Calculated properties

We ran r2SCAN meta-GGA on PdCuNa4F8 (P-1) and found that its enthalpy of formation is -2.40 eV atom⁻¹.
When a (11-20)-oriented ordered Sn0.5Ge0.5Se0.5Te0.5 surface (R3m) (8.4 Å thick film) is calculated with DFT-LDA, the calculated energy band gap is 0.63 eV.
We ran DFT (PBE) on CdCaAg4N2I2 (I4/mmm) and found that its density of states within about 0.4 eV of the Fermi energy is 0.039 states/eV per atom, its G_VRH is 14.22 GPa, its isotropic Young's modulus in the Voigt–Reuss–Hill (VRH) scheme is 39.65 GPa and its highest Γ-point phonon frequency of the simulation cell is 397.7 1/cm.
When a neutral vacant W site (Va(W)) (site 1 of 2) in W2Nb3C2N3 (P3m1) (40 atoms per supercell) is calculated with r2SCAN+rVV10, the density of states within about 0.4 eV of the Fermi energy is 0.244 states/eV per atom.
We ran r2SCAN meta-GGA on a (010)-oriented ordered Ga0.75Al0.25As0.5P0.5 surface (Cm) (3.9 Å thick film) and found that its E_surf is 0.66 J/m².
We ran DFT (PBEsol) on Ta incorporated on the Nb sublattice (Ta(Nb)) in Co2Nb (Fd-3m) (1 out of 8) and found that its ΔE_sub is -0.17 eV.
When a two-dimensional crystal of Sb2Te3 is calculated with PBE+D3, the ionization potential is 5.04 eV.
We ran GFN1-xTB (tight binding) on Ge2CSi7 (Cm) and found that its mean atomic volume is 19.8 Å^3/atom.
We ran DFT (PBEsol) on Sn incorporated on the Ni sublattice (Sn(Ni)) in TlNi2S2 (I4/mmm) (1 out of 10) and found that its density of states within about 0.4 eV of the Fermi energy is 0.802 states/eV per atom.
We ran r2SCAN meta-GGA on a neutral vacant Ni site (Va(Ni)) in NiRbCl3 (P6_3/mmc) (30 atoms per supercell) (remark: not the ground state) and found that its total spin moment ms of the cell is 7.999 Bohr magnetons and its max. atomic spin moment ms is 1.544 Bohr magnetons.
We ran DFT (PBEsol) on a (11-20)-oriented CoMnGe surface (P6_3/mmc) (8.0 Å thick film) and found that its work function Φ is 4.77 eV.
When a (100)-oriented ordered SrHf0.5Zr0.5O3 surface (I4/m) (11.6 Å thick film) is calculated with DFT (PBE), the avg. NN distance rNN is 2.132 Å, the distance between the top and bottom atomic planes of the slab is 10.65 Å and the separation of the closest pair of atoms is 1.935 Å.
We ran r2SCAN+D3(BJ) on the (010) surface of Al5PAs3Sb (Cm) (8.1 Å film) (remark: doubtful: it includes the strain energy of another functional's geometry) and found that its E_surf is 0.94 J/m².
When a (110)-oriented SnCoRu2 surface (Fm-3m) (6.5 Å thick film) is calculated with DFT (PBE) (remark: doubtful: it includes the strain energy of another functional's geometry), the E_surf is 1.56 J/m².
We ran SCAN on a neutral vacant O site (Va(O)) in α-cristobalite SiO2 (silicon-rich, 24 atoms/cell) (remark: doubtful: it includes the strain energy of another functional's geometry) and found that its ΔEf is 1.04 eV.
We ran PET-MAD-S 1.6 (machine-learned potential) on the (11-20) surface of CdHgTe2 (R3m) (7.1 Å film) and found that its E_surf is 0.26 J/m².
We ran DFT (PBEsol) on ordered ZrMo0.5W1.5N3 (Cm) and found that its density of states within about 0.4 eV of the Fermi energy is 0.293 states/eV per atom and its alloy formation enthalpy from the Cmc21 parent compounds ZrMo2N3 and ZrW2N3 is -2.448 meV/atom.
When a neutral vacant Pb site (Va(Pb)) in PbLi2GeS4 (I-42m) (32 atoms per supercell, pure elements as reference) is calculated with PET-OMat-S (machine-learned potential), the ΔEf is 3.46 eV.
When MoW2N3 (Cm) is calculated with PET-MAD-S 1.6 (machine-learned potential), the mean atomic volume is 10.1 Å^3/atom.
We ran DFT (PBE) on the (11-20) surface of Sn2GeSeTe2 (P3m1) (4.3 Å film) and found that its avg. NN distance rNN is 2.787 Å, its distance between the top and bottom atomic planes of the slab is 2.095 Å and its separation of the closest pair of atoms is 2.581 Å.
As measured, Ga0.75Al0.25As (alloy, F-43m) has a band gap of 1.81 eV (film, 300 K, direct, reflectivity). We ran DFT-LDA on a (11-20)-oriented ordered Ga0.75Al0.25As surface (R3m) (8.0 Å thick film) and found that its calculated energy band gap is 0.96 eV.
When As incorporated on the Si sublattice (As(Si)) (site 5 of 9) in ordered Ge0.25Si0.75 (P3m1) (1 out of 27) is calculated with DFT (PBEsol) (remark: doubtful), the total spin moment ms of the cell is 0.000 Bohr magnetons and the max. atomic spin moment ms is 0.000 Bohr magnetons.
We ran PET-OMat-S (machine-learned potential) on AlRu2Mo (Fm-3m) and found that its mean atomic volume is 14.2 Å^3/atom.
We ran SevenNet-l3i5 (machine-learned potential) on Fe substituting for Ga in In3GaTe4 (I-42m) (1 in 4) and found that its ΔE_sub is 1.03 eV.
We ran DFT (PBEsol) on a neutral vacant S site (Va(S)) (next to 1 Ga and 3 Li) in GaLiS2 (Pmn2_1) (32 atoms per supercell, pure elements as reference) and found that its ΔEf is 1.60 eV.
We ran DFT (PBE) on Ti incorporated on the Nb sublattice (Ti(Nb)) in Nb2SrBa3O9 (P-3m1) (1 out of 4) and found that its unit-cell edge length a is 5.976 Å, its lattice parameter c is 7.780 Å, its average distance from the dopant site to its 3 nearest neighbors is 1.846 Å and its ΔV/V (per-atom volumes) is -0.519 %.
We ran DFT (PBE) on SiGeCO6 (P2) and found that its mean atomic volume is 12.5 Å^3/atom.
We ran SCAN on BiLi2AsO6 (R3) and found that its average electron effective mass is 0.51 m₀.
When the (11-20) surface of Si2CGe (P63mc) (3.4 Å film) is calculated with DFT (PBEsol), the work function Φ is 4.52 eV.
Experimentally, PbGeO3 (Pm-3m) has a bulk modulus of 196 GPa (powder, Birch-Murnaghan fit to diamond-anvil-cell P-V data). We ran DFT (PBEsol) on PbGeO3 (C2/m) and found that its K0 is 78 GPa.
We ran DFT (PBEsol) on a neutral vacant Si site (Va(Si)) in C54 TiSi2 (Fddd) (36 atoms per supercell) and found that its average outward displacement of the defect's nearest neighbors is -0.025 Å and its maximum displacement of a host atom from its unrelaxed position is 0.108 Å.
In the lab, LiGe (I41/a) shows a volume of 17.23 Å³/atom (293 K, diffraction). When LiGe (I4_1/a) is calculated with DFT (PBE), the mean atomic volume is 17.6 Å^3/atom.